DFT results

At the HSE06@PBE level, a (110)-oriented surface of chernovite (YAsO₄) (10.0 Å thick film) shows a theoretical bandgap energy of 5.54 eV. At the HSE06@PBE level, the (010) surface of SnGeS2 [Cm] (5.9 Å film) shows a theoretical bandgap energy of 0.84 eV. At the DFT (PBE) level, the (110) surface of LiI [Fm-3m] (17.0 Å film) shows a theoretical bandgap energy of 3.79 eV. In the lab, bulk LiI (NaCl structure, Fm-3m) shows a band gap of 6.1 eV. According to DFT (PBE), wurtzite InP [P6₃mc] has a theoretical bandgap energy of 0.54 eV. Experimentally, InP (P63mc) has a band gap of 1.42 eV (nanostructure, 300 K, photoluminescence).